crystal & symmetry & system & functional & remark & calculated electronic band gap [eV] & experimental value \\
\hline
WNi3Zn2 & P4/mmm & (101) surface, 12.9 Å film & r²SCAN+rVV10 & - & 0.00 & - \\
chalcopyrite copper indium telluride & - & - & HSE12 & - & 1.31 & band gap = 0.95 eV \\
tetragonal ordered HgS$_{0.4}$Te$_{0.6}$ & I$\bar{4}$m2 & (100) surface plane, 6.7 Å thick film & rMS-RPBEl & doubtful: the cell's symmetry or starting geometry may have kept it from a lower structure & 0.34 & - \\
orthorhombic Mg$_2$Ca$_2$SiGe & Imma & - & GW (G0W0@HSE06) & doubtful & 0.63 & - \\
rhombohedral Sn$_4$Cu$_2$Au & R$\bar{3}$m & (10$\bar{1}$1) surface plane, 11.2 Å thick film & HSEsol & - & 0.00 & - \\
matlockite-type BaFI & - & - & HSE06 & - & 4.91 & - \\
monoclinic InPdCa$_4$ & C2/c & (110) surface plane, 14.5 Å thick film & MGGAC & - & 0.00 & - \\
trigonal BiSnAu & P3m1 & (11$\bar{2}$0) surface plane, 10.5 Å thick film & HSE06 & - & 0.00 & - \\
tetragonal PtCo$_2$Rh & I$\bar{4}$m2 & (100) surface plane, 3.7 Å thick film & HSE06 & - & 0.00 & - \\
orthorhombic GaTlPd$_4$Nb$_2$ & Pmmm & - & HSE06 & - & 0.00 & - \\
monoclinic ordered TiSe$_{2.5}$S$_{0.5}$ & Pm & - & HSE06+D3 & - & 0.55 & - \\
NbTi$_2$C & - & thin (100)-oriented layer, film thickness ~10 Å, plane indexed on the ordered lattice, Al replacing the outermost Ti atoms & HSE06 & - & 0.00 & - \\
In4AlP4Sb & Cm & (11-20) surface, 8.4 Å film & r2SCAN & - & 1.41 & - \\
NiSi & C2/m & - & PBEsol+DMFT & - & 0.00 & NiSi (Pnma): band gap = 0 eV (a metal, no gap) \\
tetragonal SnGe$_2$ & I4$_1$/amd & (001) surface plane, H-terminated 4.5 Å slab & HISS & - & 3.31 & - \\
monoclinic Pb$_2$Tl$_2$Se$_3$ & C2/m & (110) surface plane, 12.4 Å thick film & HSE06 & - & 1.54 & - \\
tetragonal Al$_2$RhNb & P4/mmm & (110) surface plane, 10.4 Å thick film & HSE06 & - & 0.00 & - \\
GaIn$_2$Mg$_3$Ca$_3$ & - & thin (10$\bar{1}$0)-oriented layer, film thickness ~14 Å, plane indexed on the ordered lattice, Li replacing the outermost Ca atoms & r2SCAN & - & 0.00 & - \\
Hf3CoGe2 & Pnma & - & HISS & - & 0.00 & - \\
orthorhombic Gd$_2$B$_3$C$_2$ & Cmmm & (010) surface plane, 6.8 Å thick film & r2SCAN & - & 0.00 & - \\
TaGaOCl4 & C2 & sheet, 3 layers & HISS+SOC & - & 3.04 & - \\
trigonal AuPt$_2$Sr$_6$ & P$\bar{3}$1m & (11$\bar{2}$0) surface plane, 3.7 Å thick film & PBEsol & - & 0.00 & - \\
hexagonal Au$_3$Rh$_2$Y$_3$ & P$\bar{6}$2m & (10$\bar{1}$0) surface plane, 18.5 Å thick film & HSE06 & - & 0.00 & - \\
trigonal Sn$_2$GeBr$_6$ & P$\bar{3}$1m & - & evGW0@r²SCAN & - & 3.24 & - \\
tetragonal Ag$_2$Ta$_3$ & I4/mmm & - & HSE06 & - & 0.00 & - \\
BaSrCa2Bi2S & Fmm2 & - & PBE0 & - & 1.80 & - \\
BeZnS2 & Pna21 & - & HSE06 & - & 4.65 & - \\
orthorhombic Pd$_3$K$_2$Te$_4$ & Fmmm & - & TASK & - & 0.69 & - \\
Zr2MoGe2 & P4/mbm & - & HSE06 & - & 0.00 & - \\
monoclinic ScCl$_2$Br & C2/m & - & r²SCAN+D3(BJ) & - & 3.65 & - \\
monoclinic Ga$_2$AgSc$_2$ & C2/m & (010) surface plane, 4.2 Å thick film & r²SCAN+SOC & - & 0.00 & - \\
rhombohedral AuRh$_4$Ti$_3$ & R$\bar{3}$m & - & WC & - & 0.00 & - \\